Computed values

## monoclinic C4H4S2 (space group P21)
LDA results
remark: doubtful: it includes the strain energy of another functional's geometry
enthalpy of formation: 0.23 eV per atom

## orthorhombic NiNbSi (space group Pnma)
BEEF-vdW results
mean density of states in a window of roughly ±0.4 eV centred on E_F: 0.635 states/eV per atom

## cubic NiLuLiGe (space group F-43m)
PBEsol results
elastic modulus C44: 69.65 GPa
Hill-averaged Poisson ratio: 0.255
aggregate compressional wave velocity V_P: 4.540 km s⁻¹
transverse sound velocity v_t of the polycrystalline aggregate: 2.605 km s⁻¹
Debye temperature (elastic): 354.4 K

## monoclinic W2NbS6 (space group Cm)
GFN1-xTB (tight binding) results
mean density of states in a window of roughly ±0.2 eV centred on E_F: 0.636 states/eV per atom

## rhombohedral Cd4MgS3Te2 (space group R3m), +1.5% uniaxial strain along [0001]
PBEsol results
E(ε) − E(0): 1.092 meV/atom
uniaxial stress (tension positive): 0.918 GPa

## orthorhombic Ni2PdPtMn4 (space group Cmmm), at 10 GPa
PBEsol results
a: 5.087 Å
b: 10.05 Å
c-axis lattice parameter: 3.564 Å
crystallographic density D_x: 11.64 g/cm³
average nearest-neighbor distance ⟨d_NN⟩: 2.401 Å
average distance from the Mn site to its 12 nearest neighbors: 2.526 Å

## PbLa3Te4 (space group Cmmm)
r2SCAN results
volume: 34.6 Å3/atom

## tetragonal C5H5NO (space group P41212)
MS1 results
directionally averaged hole effective mass (harmonic mean): 4.820 m₀

## cubic potassium tantalum oxide (space group Pm-3m)
MACE-MPA-0 (machine-learned potential) results
volume: 13.1 Å3/atom
experiment: volume = 12.69 Å³/atom (298 K, diffraction)

## Ba2Sc2P2O (space group I4/mmm)
PBEsol results
volume: 26.3 Å3/atom

## CS2 (space group R-3m)
r2SCAN+D3(BJ) results
remark: doubtful
average electron effective mass: 1.62 m₀

## tetragonal AlFe4Si3 (space group P4/mmm), -2.4% biaxial strain in the (100) plane
WC results
reflectance (589 nm): 52.42 %
RI at 589 nm: 3.540
optical constant k at λ = 589 nm: 3.025
RI at 193 nm: 3.121
optical constant k at λ = 193 nm: 1.819

## Y2Mn2Ga2Ge (space group C2/m)
PBEsol results
volume: 18.2 Å3/atom

## Li2HgBr4 (space group Fmm2)
HSE06 results
computed E_g: 3.78 eV

## monoclinic Pd5Si2 (space group C2/c)
r2SCAN results
enthalpy of formation: -0.60 eV per atom

## monoclinic C2H8MgN2O4S2 (space group P21/c)
HSE06+D3 results
computed E_g: 5.50 eV